When sodium hexafluoroaluminate (No. 12) is calculated with r2SCAN+rVV10, the cell volume per atom is 13.9 Å³/atom. Experiment gives Na3AlF6 (P21/c) a volume of 11.79 Å³/atom (295 K, diffraction).

When PbCdI4 (No. 10) is calculated with r2SCAN, averaged at 300 K, the average effective mass of holes is 1.17 m_e.

When K2AgAs (No. 63) is calculated with r2SCAN+rVV10, the cell volume per atom is 29.0 Å³/atom. In the lab, K2AgAs (C2221) shows a volume of 29.86 Å³/atom (diffraction).

We ran r2SCAN+rVV10 on Na7InS3 (P4/nmm) and found that its cell volume per atom is 23.3 Å³/atom.